With HSE12, we obtain for a (001)-oriented VSnS₄ surface (space group P2₁/c) (6.2 Å film) a net magnetization of 0.17 μ_B/atom.
With r²SCAN+SOC, we obtain for Ir_Nb (site 1 of 3) in Nb₅Si₃ (pentaniobium trisilicide) (space group Fmmm) (1 in 20) an electronic DOS in a window of about ±0.4 eV centered on the Fermi energy of 0.436 states/eV per atom.
Calculations on Hf₂NiAs (space group P2₁/m) with DFT (r2SCAN) yield a cell volume per atom of 17.0 Å³/atom.
With DFT (r2SCAN), we obtain for a (110)-oriented Co₄Pt₅Ni surface (space group P4/mmm) (3.8 Å film) a computed energy gap of 0.00 eV.
Calculations on a (100)-oriented NbMn₄P₂ surface (space group P4₂/mnm) (16.7 Å film) with DFT (PBEsol) (remark: doubtful) yield an electronic DOS in a window of about ±0.2 eV centered on the Fermi energy of 0.838 states/eV per atom, a spin polarization P close to the Fermi level of -3.45 % and a maximum local spin moment of 3.185 Bohr magnetons.
With SevenNet-l3i5 (machine-learned potential), we obtain for Y3RhO7 (space group C2221) a θ_D from the mean sound velocity of 429.1 K.
With rSCAN, we obtain for Ba_Sr in Sr₂MgAg (space group Fm3̄m) (1 in 16) an electronic DOS in a window of about ±0.4 eV centered on the Fermi energy of 0.796 states/eV per atom.
With MS0, we obtain for the (100) surface of CaPdMnGe2 (space group I-4m2) (4.1 Å film) (remark: doubtful: it includes the strain energy of another functional's geometry) a specific surface energy of 1.13 J/m^2.
Calculations on Ti₃Al₇ (space group C2/m) with DFT (r2SCAN) yield an electronic DOS in a window of about ±0.2 eV centered on the Fermi energy of 0.444 states/eV per atom.
With r²SCAN+rVV10, we obtain for HfZr₄Zn₅ (space group P4/mmm) a cell volume per atom of 18.0 Å³/atom.
Calculations on the (010) surface of CoCu2Al (space group C2/m) (4.0 Å film) with r²SCAN+rVV10 yield a net magnetization of 0.47 μ_B/atom.
With hybrid DFT (HSE06), we obtain for MgCu₂In (space group Fm3̄m) a computed energy gap of 0.00 eV.
With DFT (LDA), we obtain for a (112̄0)-oriented Y₂PTe surface (space group P6₃/mmc) (10.1 Å film) an electronic DOS in a window of about ±0.2 eV centered on the Fermi energy of 0.333 states/eV per atom.
With rMS-RPBEl, we obtain for InAl4PAs4 (space group Cm) (remark: doubtful) a harmonic average of the effective mass of holes over crystal directions of 0.291 m_e.
Calculations on neutral V_La in La₂PdZn₄Ga₃ (space group P4̄m2) (30-atom cell) with DFT (r2SCAN) yield an electronic DOS in a window of about ±0.4 eV centered on the Fermi energy of 0.399 states/eV per atom.
With r²SCAN+rVV10, we obtain for a sheet of TaTe2 (space group R3m) (2 layers) a computed energy gap of 0.00 eV. In experiments on bulk TaTe2 (C2/m), the band gap is 0 eV (metallic, no gap).
Calculations on VRu4Si3 (space group P4/mmm) with BEEF-vdW yield an electronic DOS in a window of about ±0.4 eV centered on the Fermi energy of 0.508 states/eV per atom, a spin polarization P close to the Fermi level of 56.76 % and a maximum local spin moment of 0.947 Bohr magnetons.
Calculations on a (110) film of RuIr₈ (about 12 Å thick ({100} on the underlying cubic axes), with Co for the outermost Ir) with DFT (PBEsol) yield a workfunction of 4.50 eV.
With EAM (force field), we obtain for Co₂Cu₅Al₅ (space group P3m1) (remark: doubtful: it relaxed to a cell whose proportions differ from the given one's by over 8%) a bulk modulus B of 85 GPa.
With optB88-vdW, we obtain for the (110) surface of RuPt4Pd (space group P4/mmm) (3.9 Å film) (remark: doubtful) an electronic DOS in a window of about ±0.2 eV centered on the Fermi energy of 1.427 states/eV per atom.
With DFT (r2SCAN), we obtain for a (110)-oriented AgCu₃ surface (space group P4/mmm) (9.5 Å film) an average nearest-neighbor distance of 2.503 Å, a distance between the top and bottom atomic planes of the slab of 8.128 Å and a shortest interatomic contact of 2.398 Å.
Calculations on a (100)-oriented KNaGdTaO₅ surface (space group P4/nmm) (5.6 Å film) with DFT (r2SCAN) yield an E_vac − E_CBM of 1.75 eV.
Calculations on a (001)-oriented Cu₃ZnAl₂ surface (space group Imma) (18.8 Å film) with hybrid DFT (HSE06) yield an electronic DOS in a window of about ±0.2 eV centered on the Fermi energy of 0.178 states/eV per atom.
With HISS, we obtain for the (110) surface of Sc2NiGa (space group P4/mmm) (4.5 Å film) (remark: doubtful: it includes the strain energy of another functional's geometry) a specific surface energy of 1.39 J/m^2.
Calculations on Hf_Ti (6-fold site) in Ti₅CuSb₂ (space group I4/mcm) (10% Hf) with HSE12 yield an electronic DOS in a window of about ±0.4 eV centered on the Fermi energy of 0.559 states/eV per atom.
With HSE06+D3(BJ), we obtain for a sheet of Ta₂TiPt₂Se₁₀ (space group Cm) (1 layer) a workfunction of 5.24 eV.
With MS-PBEl, we obtain for Y₃Ag₃Si₂Ge (space group P6̄2m) a computed energy gap of 0.00 eV.
With DFT (PBEsol), we obtain for a (001)-oriented MnFe₂ surface (space group Fmmm) (17.9 Å film) a computed energy gap of 0.00 eV.
Calculations on Cd_Ca (4-fold site) in Ca₅Sn₃H (space group Fmmm) (1 in 20) with DFT (PBEsol) yield a substitutional energy of 0.74 eV.
Calculations on neutral V_Au in MgAu₂O₄ (space group C2/c) (28-atom cell) with r²SCAN+D4 (remark: doubtful) yield a computed max. energy gap near E_F of 0.550 eV.
With optB86b-vdW, we obtain for a (110)-oriented full-Heusler HfPd₂Sn surface (11.5 Å film) a workfunction of 4.48 eV.
With DFT (r2SCAN), we obtain for Na₃Ca₃AlAs₄ (space group P6₃mc) a computed max. energy gap near E_F of 1.328 eV and a computed gap between the highest occupied and lowest unoccupied levels of 1.328 eV.